First-principles data

At the evGW0 from PBE level, cubic KPtTlH6 (F-43m) shows an Eg^dir (evGW₀) of 4.58 eV.
According to r2SCAN+U, trigonal FrFeSn2O6 (P-31m) has a density ρ of 5.42 g cm⁻³ and an energy relative to competing phases of 33 meV/atom.
At the r2SCAN+U+rVV10 level, monoclinic Bi2MnAlO6 (Pc) shows a density ρ of 8.43 g cm⁻³ and an energy relative to competing phases of 35 meV/atom.
According to r2SCAN+rVV10, monoclinic CsMnFeSe3 (C2/m) has a mean atomic volume of 28.4 Å^3/atom.
At the DFT-r2SCAN level, Sc2MgHf6 (C2/m) shows a formation enthalpy of 0.03 eV atom⁻¹.
According to DFT-PBE, monoclinic MgBeSc2O5 (P2/m) has a density ρ of 3.43 g cm⁻³, an energy relative to competing phases of 58 meV/atom and an E_coh per atom of 6.35 eV atom⁻¹.
According to DFT-r2SCAN, rhombohedral iridium(III) fluoride (R-3c) has a density ρ of 8.56 g cm⁻³, an energy relative to competing phases of -52 meV/atom and an E_coh per atom of 3.97 eV atom⁻¹.
According to r2SCAN+U, monoclinic nickel(II) metaphosphate (C2/c) has a formation enthalpy of -2.22 eV atom⁻¹.
At the r2SCAN+U level, TlMn3O6 (Cm) shows a net spin moment of 0.00 μ_B/atom.
At the DFT-r2SCAN level, orthorhombic Mg2FeGa3S8 (Imm2) shows a site magnetic moment (max.) of 3.56 Bohr magnetons, a net magnetization of 0.00 T and an E(lowest non-FM order) − E(FM) of -100.5 meV per magnetic atom.
At the DFT-r2SCAN level, hexagonal ZrIr3B2 (P6/mmm) shows a net spin moment of 0.00 μ_B/atom.
At the DFT-r2SCAN level, BaNbF7 (P21/m) shows a mean atomic volume of 14.5 Å^3/atom.
At the r2SCAN+U level, triclinic In3VF6 (P1) shows a formation enthalpy of -2.36 eV atom⁻¹.
According to DFT-PBEsol, manganese metatitanate-II has a net spin moment of 0.00 μ_B/atom.
According to DFT-r2SCAN, Li9Sn2Si (P3m1) has a density ρ of 2.73 g cm⁻³, an energy relative to competing phases of 28 meV/atom, an E_coh per atom of 2.47 eV atom⁻¹ and a density of states at the Fermi level of 0.15 per eV per atom.
Experimentally, BaSbO3 (breathing-distorted cubic perovskite, Fm-3m) has a smallest direct gap of 2.54 eV (powder, 300 K, diffuse reflectance spectroscopy). According to r2SCANh, BaSbO3 (R-3) has a calculated band gap Eg of 1.68 eV.